Within r2SCAN0, BaK2Mo2O8 (space group R-3m, no. 166) (+1% strain applied along the [1-100] axis) is found to have a calculated energy band gap of 7.05 eV.
In experiments on CuS2Sc (P3m1), the band gap is 2.05 eV (powder, diffuse reflection spectroscopy). Within DD-RSH-CAM, CuS2Sc (space group P3m1, no. 156) is found to have a calculated energy band gap of 2.44 eV.